Calculations on tetragonal PdAg$_{3}$ (space group I4/mmm) with DFT-LDA (remark: doubtful: it includes the strain energy of another functional's geometry) yield a formation energy of 0.0 eV atom⁻¹. With PET-MAD-S 1.6 (machine-learned potential), we obtain for cubic ordered Al$_{0.75}$Ga$_{0.25}$F$_{3}$ (space group Im$\bar{3}$m) a formation energy of -3.6 eV atom⁻¹. Calculations on tetragonal Zn$_{8}$SeS$_{3}$Te$_{4}$ (space group I$\bar{4}$m2) with PET-OMAD-S (machine-learned potential) yield a polycrystalline transverse sound velocity of 2.290 km/s and a Debye temperature from elastic wave velocities of 264.6 K. With PBE+D3(BJ), we obtain for hexagonal YNbSe$_{4}$ (space group P$\bar{6}$m2) a lattice constant a of 3.563 angstrom and a lattice constant c of 13.01 angstrom. With WC, we obtain for tetragonal CuO(101) surface (space group P4$_{2}$/mmc) (film thickness 7.7 Å) (remark: doubtful: it includes the strain energy of another functional's geometry) a surface energy per unit area of 0.8 J/m2. With DFT (PBE), we obtain for S on the Se site (S$_{Se}$) in marcasite-type FeSe$_{2}$ (space group Pnnm) (1 in every 16 substituted) (remark: doubtful: it includes the strain energy of another functional's geometry) a substitution energy of -0.5 eV. Calculations on N on the O site (N$_{O}$) (site 1 of 2) in rhombohedral LuIn$_{2}$GaO$_{6}$ (space group R3) (1 in every 24 substituted) with r2SCAN meta-GGA yield a M$_{tot}$ per cell of 1 Bohr magnetons and a largest atomic spin magnetic moment of 0.644 Bohr magnetons. Calculations on the neutral Si vacancy (V$_{Si}$) (site 3 of 3) in orthorhombic Ti$_{3}$Ta$_{2}$Si$_{3}$ (space group Ama2) (calculated in a cell of 32 atoms) with DFT-LDA (remark: doubtful: the average over energy may be far from the value at the Fermi level itself, and can even change the other way) yield a N(E) within ~0.4 eV of E$_{F}$ of 0.788 states/eV per atom. With DFT (PBEsol), we obtain for orthorhombic FeNbO$_{4}$(010) surface (space group Cmmm) (film thickness 6.7 Å) (remark: not the ground state) a surface energy per unit area of 0.2 J/m2. Calculations on the (110) surface of Sc4AlN5 (space group I4/mmm) (6.7 Å film) with DFT (PBE) yield a surface energy per unit area of 1.1 J/m2. With PET-OMat-S (machine-learned potential), we obtain for the (001) surface of rock-salt SnSb (space group Fm-3m) (6.2 Å film) a surface energy per unit area of 0.1 J/m2. With rev-vdW-DF2, we obtain for tetragonal ordered Sn$_{0.75}$Si$_{0.25}$(110) surface (space group I$\bar{4}$2d) (film thickness 5.6 Å) (remark: doubtful: it includes the strain energy of another functional's geometry) a surface energy per unit area of 0.5 J/m2. With DFT (PBEsol), we obtain for a neutral P-on-As antisite defect (P$_{As}$) in tetragonal Al$_{6}$P$_{5}$As (space group P$\bar{4}$m2) (48-atom supercell, elemental reference states) a formation energy of -0.3 eV. With PBE0, we obtain for tetragonal BiF$_{5}$ (space group I4/m) a theoretical band-gap energy of 4.6 eV. Calculations on orthorhombic Ta$_{2}$B(001) surface (space group Pbcn) (film thickness 5.6 Å) with DFT (PBE) yield a N(E) within ~0.2 eV of E$_{F}$ of 0.841 states/eV per atom. Calculations on a neutral O vacancy (site 4 of 6) in MgZnO2 (space group P3m1) (36-atom cell) with DFT (PBEsol) yield a mean radial displacement of the defect's first coordination shell (positive outward) of 0.017 angstrom and a largest displacement magnitude among host-lattice atoms of 0.041 angstrom. In experiments on TiO2 (anatase, I41/amd), the smallest direct gap is 3.98 eV (experiment quoted from earlier work). With HSE06 hybrid DFT, we obtain for orthorhombic TiO$_{2}$ (space group Pnma) a theoretical E$_{g}$^dir of 4.990 eV. With DFT (PBE), we obtain for BaCu2B2O6 (space group I4/mcm) (remark: not the ground state) an average volume per atom of 14 Å^3/atom. With r2SCAN meta-GGA, we obtain for the neutral Zn vacancy (V$_{Zn}$) (next to 3 S and 1 Se) in trigonal Cd$_{3}$Zn$_{3}$S$_{5}$Se (space group P3m1) (calculated in a cell of 36 atoms) (remark: doubtful: the moment doesn't fit the electron count, so bands are partly filled on this k-mesh) a M$_{tot}$ per cell of 1.111 Bohr magnetons and a largest atomic spin magnetic moment of 0.144 Bohr magnetons. With HSE06@PBE, we obtain for an isolated sheet of monoclinic SnGeSb$_{4}$Te$_{8}$ (space group C2/m) (2-layer slab) an ionization potential (IP) of 4.7 eV. Measurements on Y (P63/mmc) find a work function of 3.1 eV (photoelectric measurement). With r2SCAN meta-GGA, we obtain for hexagonal close-packed Y(10$\bar{1}$0) surface (film thickness 15.6 Å) a work function Φ of 3.4 eV. With PET-OMat-S (machine-learned potential), we obtain for Te-I(0001) surface (film thickness 7.9 Å) a surface energy per unit area of 0.4 J/m2. With optB88-vdW, we obtain for an isolated sheet of monoclinic WMoS$_{2}$Se$_{2}$ (space group Cm) (2-layer slab) (remark: doubtful) an electron band mass of 0.56 m_e. With DFT (PBEsol), we obtain for a (001) film of SiO2 (about 9 Å thick) an ionization potential (IP) of 8.1 eV. Calculations on orthorhombic HgZn$_{2}$SeTe$_{2}$ (space group Imm2) with DFT (PBE) yield a theoretical E$_{g}$^dir of 0.328 eV. Calculations on tetragonal NaAgTe (space group P4/nmm) with PBE+D3(BJ) yield a theoretical widest gap in the density of states around E$_{F}$ of 0.408 eV and a theoretical energy separation between the highest filled and lowest empty states of 0.408 eV. Calculations on alpha-cristobalite GeO$_{2}$(100) surface (space group P4$_{1}$2$_{1}$2) (film thickness 10.0 Å) with PBEsol+D3(BJ) yield an ionization potential (IP) of 8.3 eV. With WC, we obtain for monoclinic IrCS$_{4}$(010) surface (space group P2$_{1}$/c) (film thickness 5.7 Å) (remark: doubtful) a N(E) within ~0.2 eV of E$_{F}$ of 0.211 states/eV per atom. Calculations on the (100) surface of IrSbS (space group Pmn21) (3.8 Å film) with DFT-LDA yield an electron affinity (EA) of 4.7 eV. With PET-OMat-S (machine-learned potential), we obtain for cubic ordered Si$_{0.5}$Sn$_{0.125}$Ge$_{0.375}$ (space group P$\bar{4}$3m) a largest normal-mode wavenumber at the simulation cell's Brillouin-zone center of 381.2 1/cm and an energy relative to the composition-weighted average of SiSn and SiGe in their F$\bar{4}$3m forms of 26.26 meV/atom. Calculations on a neutral O interstitial in ferroelectric LiTaO3 (space group R3c) (40-atom cell, from the pure elements) with DFT (PBE) (remark: doubtful: it includes the strain energy of another functional's geometry) yield a formation energy of 2.0 eV. Calculations on PdAuSn8 (space group C222) with MACE-MPA-0 (machine-learned potential) yield an average volume per atom of 25 Å^3/atom.